strontium metagermanate (space group C2/c)
functional: r2SCAN
B0: 84 GPa
lab value: SrGeO3 (Pm-3m): bulk modulus 194 GPa (powder X-ray diffraction in a diamond anvil cell)

GaRhMoO6 (space group P42nm)
functional: r2SCAN
B0: 229 GPa

Cu6AuSi (space group Amm2)
functional: r2SCAN
B0: 161 GPa

Ag3PSe4 (space group Pmn21)
functional: r2SCAN
B0: 42 GPa

Hf2CoRh (space group P4/mmm)
functional: r2SCAN
B0: 171 GPa

Zr3VIn2C2 (space group P3m1)
functional: r2SCAN
B0: 122 GPa

RbVO2(IO3)2 (space group P-1)
functional: r2SCAN
B0: 25 GPa

Ba3Ag3InTe6 (space group Cmc21)
functional: r2SCAN+rVV10
B0: 35 GPa

Hf3V8Mo (space group P3m1)
functional: r2SCAN
B0: 170 GPa

RhIr2Zn5 (space group I4/mmm)
functional: r2SCAN
B0: 194 GPa

Bi4In2S9 (space group P-3c1)
functional: r2SCAN+rVV10
B0: 73 GPa

LiYbSb (space group Pnma)
functional: r2SCAN
B0: 40 GPa